DFT results

With r²SCAN, we obtain for FeSi (iron monosilicide) (space group Pm-3m) (-1% biaxial strain in the (110) plane) an avg. Fermi velocity v_F of 1.463 10⁵ m/s, a ΔE vs. the undeformed cell of 3.063 meV per atom and an average in-plane normal stress (+ tensile, − compressive) of -5.006 GPa. Calculations on AgRu2 (space group P6_3/mmc) with MACE-MPA-0 (machine-learned potential) yield an average volume per atom of 15.0 A^3/atom. Calculations on BaCdCu2Zn (space group I-4m2) with HSE06 yield a minimum optical phonon frequency ω_min at the Γ point (imaginary modes negative) of 76.07 cm^-1. Calculations on LaScNi2Sn2 (space group P-3m1) (at 2 GPa) with LDA yield a theoretical E_g of 0.00 eV. With r²SCAN+rVV10, we obtain for Sr2CrNbO6 (space group C2/m) (+3% uniaxial strain along [010]) (remark: not the ground state) a theoretical E_g of 1.62 eV. In experiments on unstrained Sr2CrNbO6 (Fm-3m), the band gap is 2.36 eV (diffuse reflectance). Calculations on Ba3S2Se (space group P-3m1) with LDA yield a hole effective mass (harmonic mean over directions) of 0.489 m0. Calculations on Rb2IBrF2 (space group Cmcm) with PBEsol yield a hole effective mass (harmonic mean over directions) of 1.598 m0, a shear modulus (VRH average) of 6.93 GPa, a VRH Young's modulus of 18.63 GPa, a Γ-point frequency of the computational cell's topmost phonon branch of 277.9 cm^-1, a mixing energy relative to RbBrF and RbIF in the I4/mmm structure of -11.80 meV per atom and a Poisson's ratio from the Hill-averaged bulk and shear moduli of 0.344. With r²SCAN+rVV10, we obtain for HfRhNiCu (space group Pmmm) a ΔH_f of -0.56 eV per atom. With r²SCAN, we obtain for Cu3Zn (space group Pmm2) an electron-phonon interaction constant lambda of 0.190 and an electronic mean free path at T = 300 K of 27.55 nm. With r²SCAN+rVV10, we obtain for delafossite copper(I) aluminate (space group R-3m) (+3% biaxial strain in the (10-10) plane, other dimensions held) a ΔE vs. the undeformed cell of 28.29 meV per atom and an average in-plane normal stress (+ tensile, − compressive) of 14.26 GPa. Calculations on BaZnAg3 (space group I4mm) with HISS yield a theoretical E_g of 0.00 eV. With HSE06, we obtain for AlBNP (space group P3m1) (-2% uniaxial strain along [1-100]) a theoretical smallest direct gap of 2.172 eV. With B1WC, we obtain for BaCaBiH (space group P-6m2) a theoretical E_g of 1.18 eV. Calculations on YCuPb5 (space group P4/mmm) with r²SCAN+rVV10+SOC yield a theoretical E_g of 0.00 eV. With AM05, we obtain for Re2FeAl (space group Pmmm) a D(E) averaged from about 0.4 eV below to about 0.4 eV above E_F of 0.875 states/eV per atom, an electron spin polarization in an energy window around E_F of 8.37 % and a maximum local spin moment of 0.941 Bohr magnetons. With r²SCAN, we obtain for L12 CrPt3 (+0.75% biaxial strain in the (001) plane) a net spin moment of 0.76 Bohr magnetons per atom. Experimentally, unstrained CrPt3 (Cu3Au type, Pm-3m) has a saturation moment per atom of 0.545 μB (0 K, ordered state). Calculations on Zn6SeTe5 (space group R3) with Stillinger-Weber (force field) yield a minimum optical phonon frequency ω_min at the Γ point (imaginary modes negative) of 63.18 cm^-1. Calculations on In3AlS6 (space group Cm) with TASK yield a theoretical E_g of 1.29 eV. Calculations on CaTiZnGa (space group F-43m) with LDA yield a D(E) averaged from about 0.2 eV below to about 0.2 eV above E_F of 0.998 states/eV per atom, an avg. Fermi velocity v_F of 2.185 10⁵ m/s, a maximum local spin moment of 0.000 Bohr magnetons and an electron spin polarization in an energy window around E_F of 14.00 %. Calculations on In3Al2NSb4 (space group R3m) with LDA (remark: doubtful: it includes the strain energy of another functional's geometry) yield a ΔH_f of 0.00 eV per atom. With MS-PBEl, we obtain for Cr4Ru (space group I4/m) (+1% biaxial strain in the (001) plane) a theoretical E_g of 0.00 eV. Calculations on HfZrSe4 (space group C2/m) with rVV10 yield an average volume per atom of 25.9 A^3/atom. With r²SCAN, we obtain for CaY2S3O (space group Cm) a calculated density of 3.420 g/cm3, a mean nearest-neighbour distance of 2.482 Å, an a of 13.19 Å, a b lattice parameter of 3.863 Å, a unit cell dimension c of 6.580 Å and an angle β between the conventional lattice vectors a and c of 107.1 deg. Calculations on Hf2TaN2 (space group R3m) with TPSS (remark: doubtful: it includes the strain energy of another functional's geometry) yield a ΔH_f of -1.17 eV per atom. Calculations on AlBP2 (space group P3m1) (+1% uniaxial strain along [11-20]) with HSE06 yield a theoretical smallest direct gap of 2.018 eV. With PBEsol, we obtain for RaAlInTe4 (space group I222) (-1.2% uniaxial strain along [100]) a minimum optical phonon frequency ω_min at the Γ point (imaginary modes negative) of 20.11 cm^-1. With PBEsol+DMFT, we obtain for Zr4NiSn (space group I422) (on the lattice of Zr4NiGe) a largest lasting magnetic moment of any d shell in the paramagnetic regime of 0.066 Bohr magnetons, a highest instantaneous on-site magnetic moment of the d electrons of 1.037 Bohr magnetons and a quasiparticle mass renormalisation of 1.048. Calculations on Ni4TeS3 (space group Pm) with r²SCAN+rVV10+SOC yield a D(E) averaged from about 0.2 eV below to about 0.2 eV above E_F of 0.697 states/eV per atom. With HSE12, we obtain for WMoIrCu (space group Pmmm) a minimum optical phonon frequency ω_min at the Γ point (imaginary modes negative) of 117.4 cm^-1. Calculations on In2Al2N3As (space group Cm) (on the lattice of In2Al2N3P) with PET-MAD-S 1.6 (machine-learned potential) yield a minimum optical phonon frequency ω_min at the Γ point (imaginary modes negative) of 85.02 cm^-1. With r²SCAN, we obtain for MgZn4O5 (space group I4/mmm) (-0.75% biaxial strain in the (100) plane) an average volume per atom of 9.6 A^3/atom. With PBEsol, we obtain for V4Ni (space group C2/m) (+3% biaxial strain in the (001) plane) a D(E) averaged from about 0.2 eV below to about 0.2 eV above E_F of 1.058 states/eV per atom, a ΔE vs. the undeformed cell of 19.93 meV per atom and an average in-plane normal stress (+ tensile, − compressive) of 8.857 GPa.